HSEsol run on HgMgO2 (space group R-3m, #166) finished: calculated band gap = 3.1 eV
HSE06 hybrid DFT run on AlSc2N3 (space group P-3m1, #164) finished: calculated band gap = 1.4 eV
WC run on zircon-type VLaO4 finished: calculated band gap = 3.1 eV [measured: VLaO4 (P21/c): optical gap = 3.4 eV (roughly, from a Tauc plot that assumes an indirect gap, at room temperature, by diffuse reflectance, on a polycrystal)]
HSE06 hybrid DFT run on ScBiSbInO6 (space group R3, #146) finished: calculated band gap = 4.3 eV
r2SCAN+SOC run on Na2CsSbSe2S2 (space group Fmm2, #42) finished: calculated band gap = 2.3 eV
HSE06 hybrid DFT run on MgPbSeS (space group I41md) finished: calculated band gap = 1.7 eV
HSE06 hybrid DFT run on TaGaBa2O6 (space group Fm-3m, #225) finished: calculated band gap = 5.5 eV
RS-DDH run on ScGaN2 (space group P2/m) finished: calculated band gap = 2.3 eV
PBEsol+U run on paramontroseite VO2 (space group Pnma), -2% biaxial strain in the (001) plane finished: calculated band gap = 0.0 eV [measured: unstrained VO2 (monoclinic, P21/c): band gap = 0.7 eV (low-temperature semiconducting phase)]
SCAN run on MoBr6 (space group R-3, #148), at a pressure of 8 GPa finished: calculated band gap = 0.0 eV
HSE06 hybrid DFT run on Sn2Rh2Sr (space group I4/mmm, #139) finished: calculated band gap = 0.0 eV
DFT (PBEsol) run on TiNbN2 (space group Pmc21, #26), constrained to the NbMoN2 lattice finished: calculated band gap = 0.0 eV
TPSSh run on CdAu2SiTe4 (space group I-4, #82), constrained to the Au2ZnSiTe4 lattice finished: calculated band gap = 0.6 eV
PBEsol+D3 run on CuSiSO2 (space group Pmc21), at 1 GPa finished: calculated band gap = 0.0 eV
HSEsol+SOC run on BeMg2Te3 (space group Cc, #9) finished: calculated band gap = 2.7 eV
HSE06 hybrid DFT run on Ru2ZrHfP2 (space group P-4m2, #115) finished: calculated band gap = 0.0 eV
HSE06 hybrid DFT run on ZrYN2 (space group P4/mmm, #123) finished: calculated band gap = 0.0 eV
BEEF-vdW run on Cd4Cu (space group I4/mmm), on the lattice of Au4Cu finished: calculated band gap = 0.0 eV
HSE06+D3(BJ) run on Hf2TeSeS8 (space group P-1, #2) finished: calculated band gap = 0.9 eV
PBEsol+D3(BJ) run on Cu2MgGeSeTe3 (space group Cm, #8), constrained to the MgCu2SiSeTe3 lattice (remark: doubtful: the gap is so narrow that the bands may be crossed or inverted) finished: calculated band gap = 0.1 eV
HSE06 hybrid DFT run on AlAuSe2 (space group P42/m, #84), constrained to the AgAlSe2 lattice finished: calculated band gap = 3.7 eV
DFT (PBEsol) run on PdNb2Si2 (space group Immm, #71), uniaxial ε_[100] = +1.5%, ε⊥ = 0 finished: calculated band gap = 0.0 eV
HSE06 hybrid DFT run on BaSr3Mg4 (space group Im-3m) finished: calculated band gap = 0.0 eV
HSE06 hybrid DFT run on AlGa3As2Sb2 (space group Pmm2, #25) finished: calculated band gap = 0.8 eV